Simulation summary

PET-OMAD-S (machine-learned potential) gives VLiO2 [R-3m, No. 166] (-3% uniaxial strain parallel to [0001]) (remark: without LO-TO splitting) a highest optical phonon frequency at Γ of 613 cm^-1.

optB86b-vdW predicts that NbSiC2 [P3m1, No. 156] has a DOS near EF (about ±0.4 eV) of 0.244 states/eV per atom.

GGA-PBEsol predicts that PbZrBa2O6 [Fm-3m, No. 225] ((111) plane strained biaxially by +2%, remaining dimensions unchanged) (remark: without LO-TO splitting) has a highest optical phonon frequency at Γ of 700 cm^-1.

MACE-MPA-0 (machine-learned potential) gives VCuS2 [P-3m1, No. 164] (remark: not the ground state) a Hill-averaged shear modulus GH of 26.06 GPa, a VRH-averaged elastic modulus E of 70.19 GPa, an elastic stiffness coefficient c11 of 111.8 GPa, an elastic stiffness coefficient c12 of 38.28 GPa, an elastic stiffness coefficient c13 of 63.79 GPa and an elastic stiffness coefficient c33 of 152.4 GPa.

PET-MAD-S 1.6 (machine-learned potential) gives WC-type MoN a minimum optical phonon frequency ω_min at the Γ point (imaginary modes negative) of 301.4 cm^-1.

MACE-MPA-0 (machine-learned potential) predicts that Cr3WN4 [P-6m2, No. 187] has a formation energy per atom of -0.43 eV atom⁻¹.

SevenNet-l3i5+D3(BJ) (machine-learned potential) gives WSSe [R3m] a mean atomic volume of 18.2 Å³/atom.

DFT-LDA gives AlIn2Sb3 [P3m1, No. 156] a bulk modulus K of 50 GPa.

GGA-PBEsol gives Al5Mg2 [C2/m, No. 12] a mean atomic volume of 17.9 Å³/atom.

SevenNet-l3i5 (machine-learned potential) predicts that Nb4AsP3 [Pmm2, No. 25] has a minimum optical phonon frequency ω_min at the Γ point (imaginary modes negative) of 79.34 cm^-1.

PW91 gives rock-salt GaN [Fm-3m, No. 225] (+1.6% uniaxial strain parallel to [111]) (remark: doubtful: the gap is so narrow that the bands may be inverted) an effective mass of electrons of 0.21 mₑ. In experiments on unstrained GaN (P63mc), the electron mass is 0.22 m_e (300 K, experimental literature value).

MACE-MPA-0+D3(BJ) (machine-learned potential) gives tetragonal TiBaO3 (+3% (110) biaxial strain) a ΔE vs. the undeformed cell of 18.25 meV per atom and an average in-plane stress (tensile positive) of 6.939 GPa.